Calculated properties

tetragonal SnS2 (stannic sulfide) (space group I-42d) | PBE+D3(BJ) | energy relative to the P63mc structure: 117.5 meV/atom
LaPt5 (space group P6/mmm), -0.8% uniaxial strain along [1-100] | PET-OMAD-S (machine-learned potential) | volume: 18.4 Å³/atom; vs measured: unstrained LaPt5 (P6/mmm): volume 18.42 Å³/atom (diffraction)
orthorhombic Ba2O6TiZr (space group Amm2) | rigid-ion Morse (force field) (remark: doubtful) | volume: 13.9 Å³/atom
3R-WS2 (space group R3m) | DFT (PBE) | calculated smallest direct gap: 1.879 eV; vs measured: smallest direct gap 2.06 eV (3R, 77 K, A exciton transition energy, exciton binding not added)
tetragonal barium iron arsenide, (001) in-plane biaxial strain of -0.5% | revPBE (remark: doubtful) | density of states within about 0.2 eV of the Fermi level: 0.678 states/eV per atom
tetragonal Al2RuTiW (space group I4mm) | MACE-MPA-0 (machine-learned potential) (remark: without LO-TO splitting) | top optical phonon: 330 cm-1
HfZrO4 (space group P-4m2) | vdW-DF2 (remark: doubtful) | hole mass (harmonic mean over directions): 1.380 m_e
tetragonal CdCoO2 (space group P-4m2), +0.5% [110] uniaxial strain | DFT (PBE) | largest spin moment on one atom: 2.518 μB
Na2IrO3 (space group C2/m), -2.4% uniaxial strain along [010] | DFT (PBEsol) | net moment: 0.17 μB/atom
trigonal elemental selenium (space group P3121) | PET-OMat-S (machine-learned potential) | volume: 29.8 Å³/atom; vs measured: volume 27.26 Å³/atom (diffraction)
Fe6Al2SnSi3 (space group P3m1) | PET-OMat-S (machine-learned potential) | shear modulus (Hill average): 88.96 GPa | Young's modulus (Hill average): 224.9 GPa | elastic constant C11: 319.2 GPa | elastic constant C12: 118.8 GPa | elastic constant C13: 68.20 GPa | elastic constant C33: 290.2 GPa
AlBNSb (space group Pmm2) | revPBE (remark: doubtful: it includes the strain energy of another functional's geometry) | energy of formation: 0.10 eV/atom
orthorhombic MoTaTiW (space group Pmmn), -1.5% [100] uniaxial strain | EAM (force field) | volume: 16.7 Å³/atom
orthorhombic HfPtSi2 (space group Pmn21), (001) in-plane biaxial strain of -2.4% | DFT (PBE) (remark: doubtful) | energy relative to the unstrained cell: 14.87 meV/atom
19H-SiC (space group P3m1), +3% biaxial strain in the (0001) plane, other dimensions held | PET-MAD-S 1.6+D3(BJ) (machine-learned potential) | energy relative to the unstrained cell: 30.97 meV/atom | mean in-plane stress, positive in tension: 15.24 GPa
In2GaAlN4 (space group Aem2) | SevenNet-0 (machine-learned potential) | volume: 13.5 Å³/atom